NiPdGeSi [Pm, #6], under uniaxial strain of +2.4% in the [100] direction by MACE-MPA-0 (machine-learned potential) -> volume per atom 14 Å³ per atom
Pd$_{4}$Ni$_{2}$Ge$_{2}$Si [Pm, #6] by PET-OMat-S (machine-learned potential) -> volume per atom 14 Å³ per atom
Al3P2As [C2221] by PBEsol -> volume per atom 21 Å³ per atom
ZnSn$_{2}$HgO$_{4}$ [P4/nmm, #129] by rVV10 -> volume per atom 17 Å³ per atom
CoCu3Al8 [C2], +0.5% biaxial strain in the (001) plane by EAM (force field) -> volume per atom 16 Å³ per atom
Ti$_{3}$ZrN$_{4}$ [Cmmm, #65] by PBE -> volume per atom 10 Å³ per atom
MgPbGe2N4 [Cm] by MACE-MPA-0 (machine-learned potential) -> volume per atom 14 Å³ per atom
cristobalite-type BAsO$_{4}$, (110) in-plane biaxial strain of -1.5% by PET-OMat-S (machine-learned potential) -> volume per atom 12 Å³ per atom; vs observed: unstrained BAsO4 (I-4): volume 11.26 Å³/atom (diffraction)
CuPt-type Ga$_{2}$AsSb, under an applied pressure of 6 GPa by PBEsol -> volume per atom 24 Å³ per atom
CoPt2PdSi4 [Pm], +1% biaxial strain in the (100) plane by PBE -> volume per atom 14 Å³ per atom
NiCuSeTe [R3m, #160] by PET-OMat-S (machine-learned potential) -> volume per atom 18 Å³ per atom
PdSi [F$\bar{4}$3m, #216] by PBEsol -> volume per atom 20 Å³ per atom; vs observed: PdSi (Pnma): volume 14.51 Å³/atom (diffraction)
Co$_{4}$LaSi$_{12}$ [Im$\bar{3}$, #204] by PBE -> volume per atom 16 Å³ per atom
HgCdSe$_{2}$ [R3m, #160] by Stillinger-Weber (force field) -> volume per atom 28 Å³ per atom
Li [Fm$\bar{3}$m, #225] by PBEsol -> volume per atom 20 Å³ per atom; vs observed: volume 21.35 Å³/atom (diffraction)
YbMg2Sb2 [P-3m1, no. 164] by PET-OMat-S (machine-learned potential) (remark: doubtful: it relaxed to a cell whose proportions differ from the given one's by over 8%) -> volume per atom 27 Å³ per atom; vs observed: volume 28.24 Å³/atom (diffraction)
Al$_{2}$YLaO$_{6}$ [Imm2, #44] by SevenNet-0 (machine-learned potential) -> volume per atom 11 Å³ per atom
h-BN [P6$_{3}$/mmc, #194], under an applied pressure of 0.5 GPa by r²SCAN+rVV10 -> volume per atom 9 Å³ per atom; vs observed: BN (P63/mmc) at ambient pressure: volume 9.04 Å³/atom (diffraction)
SnPdAg$_{2}$ [Pm, #6], under uniaxial strain of -0.8% in the [100] direction by PBEsol -> volume per atom 17 Å³ per atom
Ruddlesden–Popper Ti$_{2}$Sr$_{3}$O$_{7}$ [I4/mmm, #139], under uniaxial strain of -2.4% in the [110] direction by PET-OMat-S (machine-learned potential) -> volume per atom 13 Å³ per atom; vs observed: unstrained Ti2Sr3O7 (I4/mmm): volume 12.92 Å³/atom (diffraction)
L12 FeNi3 [Pm-3m], +1% biaxial strain in the (001) plane by EAM (force field) -> volume per atom 10 Å³ per atom; vs observed: unstrained FeNi3 (Pm-3m): volume 11.14 Å³/atom (diffraction)
NbTa$_{2}$SbO$_{10}$ [Pm, #6], under uniaxial strain of +2% in the [100] direction by PBE -> volume per atom 14 Å³ per atom
SnGeSb4Te8 [Cm], -1.2% biaxial strain in the (001) plane by PET-OMat-S+D3(BJ) (machine-learned potential) -> volume per atom 32 Å³ per atom
HfZr2MoO8 [P-4m2] by PBE -> volume per atom 11 Å³ per atom
Ge$_{2}$ZrSnO$_{6}$ [R3m, #160], under an applied pressure of 9 GPa by PET-MAD-S 1.6 (machine-learned potential) -> volume per atom 13 Å³ per atom
CdSiNSb [P3m1, #156], under an applied pressure of 1.5 GPa by r2SCAN -> volume per atom 21 Å³ per atom
GeTi$_{3}$O$_{8}$ [Cmmm, #65] by rev-vdW-DF2 -> volume per atom 10 Å³ per atom
LuPO$_{4}$ [P6$_{4}$22, #181] by PBEsol -> volume per atom 14 Å³ per atom; vs observed: LuPO4 (I41/amd): volume 11.40 Å³/atom (diffraction)
Ga$_{4}$NAs$_{3}$ [R3m, #160] by PBEsol -> volume per atom 20 Å³ per atom
spinel V$_{2}$LiO$_{4}$, under uniaxial strain of -4.5% in the [001] direction by CHGNet 0.3.0 (machine-learned potential) -> volume per atom 11 Å³ per atom; vs observed: unstrained V2LiO4 (Fd-3m): volume 10.00 Å³/atom (295 K, diffraction)
CsBSe3 [P21/c], -2% uniaxial strain along [010] by PBEsol -> volume per atom 28 Å³ per atom; vs observed: unstrained CsBSe3 (P21/c): volume 28.56 Å³/atom (diffraction)
Al$_{3}$PAs$_{2}$ [I$\bar{4}$m2, #119] by r2SCAN -> volume per atom 22 Å³ per atom